Calculated properties

CsYTe$_{3}$O$_{8}$ in R$\bar{3}$, No. 148 was studied in rev-vdW-DF2, where its computed bandgap equals 3.34 eV.

In experiments on LiCoO2 (R-3m), the bulk modulus is 149.2 GPa. Within BLYP, layered LCO is found to have an incompressibility of 138 GPa.

pyrochlore Y2Ti2O7 in Fd-3m was studied in rev-vdW-DF2 (remark: without LO-TO splitting), where its highest-frequency Γ mode without LO–TO splitting equals 764 cm-1.

In$_{4}$Se$_{3}$ in Pnnm, No. 58 was studied in revTPSS, where its E$_{form}$ equals -0.41 eV atom⁻¹.

Experimentally, Ga2S3 (Cc) has a volume of 21.34 Å³/atom (294 K, diffraction). monoclinic Ga$_{2}$S$_{3}$ was studied in revPBE, where its V/N equals 23.9 A^3/atom.

In experiments on AlOCl (Pmmn), the volume is 16.71 Å³/atom (diffraction). AlOCl in Pmmn was studied in rev-vdW-DF2, where its V/N equals 15.0 A^3/atom.

Within PBE0, rock salt EuTe in Fm$\bar{3}$m, No. 225 (remark: in its own antiferromagnetic order) is found to have a magnetization M of 0.00 Bohr magnetons per atom.

Experiment gives ReSi (P213) a = 4.775 Å (powder). FeSi-type ReSi was studied in vdW-DF-cx, where its lattice constant a equals 4.772 angstrom.